Computed values

sphalerite ZnTe / r²SCAN / crystal density: 5.61 g/cm3 / decomposition energy (negative if stable): -402 meV per atom / E_coh per atom: 2.44 eV/atom; vs lab value: density 5.72 g/cm³ (cubic, 298 K), cohesive energy 2.25 eV per atom (298 K)
YRh6Si4 [P-6m2, hexagonal] / r²SCAN / crystal density: 8.60 g/cm3 / decomposition energy (negative if stable): -35 meV per atom / E_coh per atom: 6.09 eV/atom / electronic density of states at the Fermi level N(EF): 0.33 per eV per atom
Bi2GeO5 [Cmc2_1, orthorhombic] / r²SCAN / crystal density: 8.09 g/cm3 / decomposition energy (negative if stable): 9 meV per atom / E_coh per atom: 4.36 eV/atom
YIn(BO3)2 [R-3, rhombohedral] / r²SCAN / crystal density: 4.77 g/cm3 / decomposition energy (negative if stable): 15 meV per atom / E_coh per atom: 6.41 eV/atom
MnAl3 [P6_3/mmc, hexagonal] / r²SCAN / crystal density: 3.67 g/cm3 / decomposition energy (negative if stable): 136 meV per atom / E_coh per atom: 3.59 eV/atom / electronic density of states at the Fermi level N(EF): 0.32 per eV per atom; vs lab value: MnAl3 (phase not stated): density 3.896 g/cm³ (X-ray)
B-type Sc2O3 / r²SCAN / crystal density: 4.14 g/cm3 / decomposition energy (negative if stable): 66 meV per atom / E_coh per atom: 7.11 eV/atom; vs lab value: density 4.163 g/cm³ (monoclinic); Sc2O3 (Ia-3): cohesive energy 7.03 eV per atom (with the zero-point motion left in, extrapolated to 0 K, from enthalpies of formation and atomisation)
Ni2MnTe3 [P2_1/m, monoclinic] / r²SCAN / crystal density: 6.58 g/cm3 / decomposition energy (negative if stable): 47 meV per atom / E_coh per atom: 3.51 eV/atom / electronic density of states at the Fermi level N(EF): 0.64 per eV per atom
Y3InO6 [Ia-3, cubic] / r²SCAN / crystal density: 5.47 g/cm3 / decomposition energy (negative if stable): 30 meV per atom / E_coh per atom: 6.52 eV/atom
Sr3Lu4O9 [R32, rhombohedral] / r²SCAN / crystal density: 7.50 g/cm3 / decomposition energy (negative if stable): 68 meV per atom / E_coh per atom: 6.50 eV/atom
CdBeS2 [I-42d, tetragonal] / r²SCAN / crystal density: 4.04 g/cm3 / decomposition energy (negative if stable): 36 meV per atom / E_coh per atom: 3.67 eV/atom
Sc3FeC4 [Immm, orthorhombic] / r²SCAN / crystal density: 4.42 g/cm3 / decomposition energy (negative if stable): -17 meV per atom / E_coh per atom: 6.40 eV/atom / electronic density of states at the Fermi level N(EF): 0.25 per eV per atom
GaTi3N2 [P6_3/mmc, hexagonal] / r²SCAN / crystal density: 5.68 g/cm3 / decomposition energy (negative if stable): 21 meV per atom / E_coh per atom: 5.93 eV/atom / electronic density of states at the Fermi level N(EF): 0.58 per eV per atom
CuGa3As2Se2 [P-4m2, tetragonal] / r²SCAN / crystal density: 5.40 g/cm3 / decomposition energy (negative if stable): 9 meV per atom / E_coh per atom: 3.40 eV/atom
Sc5GeTe4 [I4/m] / r2SCAN+rVV10 / crystal density: 5.50 g/cm3 / decomposition energy (negative if stable): 24 meV per atom / E_coh per atom: 4.81 eV/atom / electronic density of states at the Fermi level N(EF): 0.61 per eV per atom
Mg2ZnO3 [P-3m1] / r²SCAN / crystal density: 4.77 g/cm3 / decomposition energy (negative if stable): 33 meV per atom / E_coh per atom: 4.73 eV/atom
OsAl2 [I4/mmm] / r²SCAN / crystal density: 9.79 g/cm3 / decomposition energy (negative if stable): -87 meV per atom / E_coh per atom: 5.73 eV/atom
Ti3VC4 [Pm-3m, cubic] / r²SCAN / crystal density: 5.14 g/cm3 / E_coh per atom: 7.01 eV/atom / electronic density of states at the Fermi level N(EF): 0.288 per eV per atom
Zr5GaSn3 [P6_3/mcm, hexagonal] / r²SCAN / crystal density: 7.59 g/cm3 / decomposition energy (negative if stable): -62 meV per atom / E_coh per atom: 5.29 eV/atom / electronic density of states at the Fermi level N(EF): 0.62 per eV per atom
Pd7Au3 [C2/m] / r²SCAN / crystal density: 14.13 g/cm3 / decomposition energy (negative if stable): 3 meV per atom / E_coh per atom: 3.94 eV/atom / electronic density of states at the Fermi level N(EF): 1.04 per eV per atom
CuAlTe2 [I-42d, tetragonal] / r²SCAN / crystal density: 5.24 g/cm3 / decomposition energy (negative if stable): -35 meV per atom / E_coh per atom: 3.43 eV/atom; vs lab value: density 5.47 g/cm³ (chalcopyrite, 298 K)
Nb2C [Pnma] / r²SCAN / crystal density: 7.78 g/cm3 / decomposition energy (negative if stable): -65 meV per atom / E_coh per atom: 7.40 eV/atom / electronic density of states at the Fermi level N(EF): 0.20 per eV per atom; vs lab value: Nb2C (hexagonal, P63/mmc): cohesive energy 8.1 eV per atom (atomization energy from thermochemical data at 298 K); Nb2C (phase not stated): density 7.8 g/cm³
calcite-type AlBO3 [R-3c] / r²SCAN / crystal density: 3.60 g/cm3 / decomposition energy (negative if stable): 2 meV per atom / E_coh per atom: 6.62 eV/atom
Ti6AlSi [P-6m2, hexagonal] / r²SCAN / crystal density: 4.44 g/cm3 / decomposition energy (negative if stable): 34 meV per atom / E_coh per atom: 4.93 eV/atom / electronic density of states at the Fermi level N(EF): 0.61 per eV per atom
MnFe3Si4 [R3, rhombohedral] / r²SCAN / crystal density: 6.25 g/cm3 / decomposition energy (negative if stable): 24 meV per atom / E_coh per atom: 4.77 eV/atom / electronic density of states at the Fermi level N(EF): 0.53 per eV per atom